DFT results

## CsSnTlCl6 in P312
r²SCAN results
remark: without LO-TO splitting
maximum zone-center phonon frequency (no LO-TO splitting): 239 cm⁻¹

## SiC (silicon carbide) in Imm2, 15 GPa
GFN1-xTB (tight binding) results
remark: without LO-TO splitting
maximum zone-center phonon frequency (no LO-TO splitting): 899 cm⁻¹
lab value: SiC (3-layer polytype, F-43m) at ambient pressure: highest zone-centre phonon 795 cm⁻¹ (Raman)